Simulation summary

r²SCANh run on orthorhombic NbCuCs2Se4 (Fddd, orthorhombic) finished: calculated minimum vertical gap between the valence and conduction bands = 2.87 eV
DFT (r2SCAN) run on alpha-Hf finished: v_L = 3.82 km/s, transverse acoustic velocity = 2.16 km/s, Debye temperature T_D = 254 K; vs lab value: longitudinal speed of sound = 3840 m/s (polycrystal), transverse speed of sound = 2000 m/s (hcp), Debye temperature = 252 K (compiled low-temperature limit)
revPBE+D3 run on PdCoO2 delafossite finished: a-axis length = 2.829 Å, lattice parameter c = 17.809 Å; vs lab value: a = 2.83, c = 17.743 Å (delafossite)
rev-vdW-DF2 run on delta-CsPbI3 (Pnma) finished: cell volume per atom = 44.6 Å³ per atom; vs lab value: volume = 44.39 Å³/atom (293 K, diffraction)
r²SCAN+rVV10 with independent particles and r²SCAN+rVV10's gap, at 589 nm run on CsCl-type TlBr, on the r2SCAN+rVV10 structure finished: optical index n = 2.69, birefringence Δn = 0.000; vs lab value: refractive index = 2.418 (at 589 nm)
vdW-DF3-opt2 run on o-Fe7C3 (Pnma, orthorhombic) finished: spin contribution to the Fe magnetic moment = 1.80 μ_B
r²SCAN+D4 run on B2 InPd finished: a-axis length = 3.257 Å; vs lab value: a = 3.22 Å (CsCl type)
MS2 run on calcite-type MgCO3 finished: C33 = 157 GPa, C44 = 58.1 GPa, C66 = 97.2 GPa; vs lab value: C33 = 156 GPa (magnesite), C44 = 58.4 GPa (Brillouin scattering), C66 = 93 GPa (Brillouin scattering)
DFT (r2SCAN) run on RbAuI3 (C2/m) finished: E_form = -0.78 eV per atom
hybrid DFT (HSE06) run on FeSi2 (Cmce) finished: calculated minimum vertical gap between the valence and conduction bands = 1.75 eV; vs lab value: smallest direct gap = 0.83 eV
HSE06+D3 run on KAg2SbS3 (P-1) finished: E_form = -0.53 eV per atom
HSE06+D3 run on chalcopyrite CuInSe2 (I-42d) finished: E_form = -0.54 eV per atom; vs lab value: formation enthalpy = -200 kJ/mol
DFT (LDA) run on spinel ZnGa2O4 (Fd-3m) finished: orientation-averaged shear modulus G = 88.3 GPa, E (polycrystalline average) = 232 GPa, ν (polycrystalline) = 0.312, C11 = 282 GPa, C12 = 166 GPa, C13 = 166 GPa; vs lab value: Young's modulus = 227 GPa (polycrystal)
r²SCAN+D4 run on pyrite-type MnS2 (remark: in its own antiferromagnetic order) finished: net spin moment = 0.00 μ_B/atom
r²SCAN+rVV10 run on rhombohedral PtTe (R-3m, rhombohedral) finished: E_form = -0.37 eV per atom
evGW0 run on orthorhombic InYBa2Se5 (Cmc2_1, orthorhombic), on the r2SCAN+rVV10 structure finished: calculated minimum vertical gap between the valence and conduction bands = 2.66 eV; vs lab value: band gap = 2.31 eV (powder, diffuse reflectance)
AM05 run on B1 YbAs finished: spin contribution to the Yb magnetic moment = 0.00 μ_B; vs lab value: ordered moment = 0.82 μB (for Yb)
MS2 run on orthorhombic Ni12LaB6 (Cmc2_1, orthorhombic) finished: spin contribution to the Ni magnetic moment = 0.00 μ_B
DFT (r2SCAN) run on o-SiP finished: E_form = -0.18 eV per atom; vs lab value: formation enthalpy = -61.9 kJ/mol, or -0.321 eV/atom (298 K)
r²SCAN+D4 run on trigonal AlCaLiF6 (P-31c, trigonal) finished: E_form = -3.89 eV per atom
B3LYP run on calomel (HgCl) (remark: without LO-TO splitting) finished: ω_max(Γ) = 280 1/cm; vs lab value: highest zone-centre phonon = 270 cm⁻¹ (A1g symmetric Hg-Cl stretch, Raman)
rev-vdW-DF2 run on orthorhombic InSmBa2Te5 (Cmc2_1, orthorhombic) finished: E_form = -1.34 eV per atom
BLYP run on CsCl-type AuTm (Pm-3m, cubic) finished: a-axis length = 3.609 Å; vs lab value: a = 3.52 Å (diffraction)
DFT (PBE) run on monoclinic AlCl3 (C2/m, monoclinic) finished: a-axis length = 6.027 Å, unit-cell edge length b = 10.437 Å, lattice parameter c = 7.055 Å, unit-cell angle β = 105.71 degrees; vs lab value: a = 5.914, b = 10.234, c = 6.148 Å (diffraction structure refinement, on the paper's own axes)
revPBE+D3 run on ThSi2-type BaGe2 (I41/amd) finished: E_form = -0.55 eV per atom
PBE+D3 run on cubic NaClO3 finished: ion-clamped dielectric constant = 2.40; vs lab value: electronic permittivity = 2.26 (square of refractive index, labelled sodium D line)
DFT (PBEsol) run on jalpaite CuAg3S2 finished: E_form = -0.04 eV per atom
PBE0 run on monoclinic FePS3 (C2/m, monoclinic) finished: calculated band gap = 3.45 eV
r²SCAN+rVV10 run on YLF (YLiF4) finished: v_L = 5.77 km/s, transverse acoustic velocity = 2.86 km/s, Debye temperature T_D = 416 K
r²SCANh run on trigonal Nb4Ba5O15 (P-3m1, trigonal) finished: calculated minimum vertical gap between the valence and conduction bands = 4.07 eV; vs lab value: smallest direct gap = 3.9 eV (powder, diffuse reflectance)
vdW-DF2 run on C15 Ir2Lu finished: E_form = -0.84 eV per atom
HSE06+D3 run on Cr2CdSe4 spinel (remark: D3 may have made this false) finished: spin contribution to the Cr magnetic moment = 2.98 μ_B